Formula & Space group & Case & expt. & Theory & Remark & Result \\
\hline
Cu$_{3}$Zn$_{3}$OS$_{5}$ & P3m1, #156 & at 3 GPa & - & r2SCAN+D3(BJ) & - & DOS within ~0.4 eV of E$_{F}$ 0.216 states/eV per atom \\
ordered Hf$_{0.5}$Zr$_{0.5}$S$_{2}$ & P$\bar{4}$m2, #115 & - & - & HSE06@PBE & - & calculated smallest valence-to-conduction band gap at the same k-point 1.870 eV \\
indium antimonide & Immm, #71 & - & InSb (F-43m): volume 33.98 Å³/atom (diffraction) & PET-OMAD-S (machine-learned potential) & - & cell volume per atom 26.6 A^3/atom \\
cubic barium zirconate & - & - & band gap 5.3 eV (cubic perovskite) & GW (G₀W₀@PBEsol) & - & calculated E$_{g}$ 4.82 eV \\
zinc-blende indium phosphide & - & +1.5% uniaxial strain along [110] & unstrained InP (F-43m): volume 25.41 Å³/atom (diffraction) & GFN1-xTB (tight binding) & - & cell volume per atom 26.8 A^3/atom \\
h-boron nitride & P6$_{3}$/mmc, #194 & -4.5% biaxial strain in the (0001) plane, other dimensions held & - & r2SCAN+rVV10 & - & strain energy 143.4 meV/atom; mean biaxial stress (tension positive) -63.46 GPa \\
SnGeSeTe & Pmn2$_{1}$, #31 & +1.5% uniaxial strain along [100] & - & PBE+SOC & - & calculated E$_{g}$ 0.24 eV \\
La-Cd compound LaCd$_{4}$ & I4/mmm, #139 & - & - & LDA & - & wavenumber of the lowest-lying optical phonon at the Brillouin zone centre (negative if imaginary) 48.44 1/cm \\
Co-In-Cu compound CoInCu & P3m1, #156 & - & - & GGA-PBE & - & DOS within ~0.4 eV of E$_{F}$ 1.012 states/eV per atom; maximum spin magnetic moment on a single atom 1.595 μB \\
Ga$_{3}$AlSb$_{3}$As & Amm2, #38 & - & - & MACE-MPA-0 (machine-learned potential) & - & wavenumber of the lowest-lying optical phonon at the Brillouin zone centre (negative if imaginary) 46.52 1/cm \\
SbTaAs$_{2}$Cl$_{2}$ & P3m1, #156 & at 8 GPa & - & PBE+D3(BJ) & - & lattice parameter along the a axis 3.090 angstrom; unit-cell edge length c 13.53 angstrom; ρ$_{calc}$ 7.769 g/cm3; mean nearest-neighbour (NN) spacing 2.696 angstrom; minimum distance from Sb to its nearest neighbors 2.782 angstrom; longest Sb–neighbour distance in the first coordination sphere 2.911 angstrom \\
cadmium iodide & - & atomically thin sheet, +0.8% biaxial strain in its plane & - & GGA-PBEsol & - & strain energy 0.692 meV/atom; average in-plane stress (tensile positive) 0.283 N/m \\
CaPbSn2O6 & P4/mmm & - & - & r²SCAN & - & incompressibility 171 GPa \\
GaInPSb & Pmm2, #25 & -2% biaxial strain in the (001) plane & - & GGA-PBE & without LO-TO splitting & highest-frequency Γ mode without LO–TO splitting 298 1/cm \\
YScAlN3 & P3m1 & - & - & AM05 & doubtful: the gap is so narrow that the bands may be inverted & electron effective mass 0.26 mₑ \\
α-sodium aluminate & - & +1.2% biaxial strain in the (0001) plane & - & GGA-PBEsol & - & electron effective mass 0.37 mₑ \\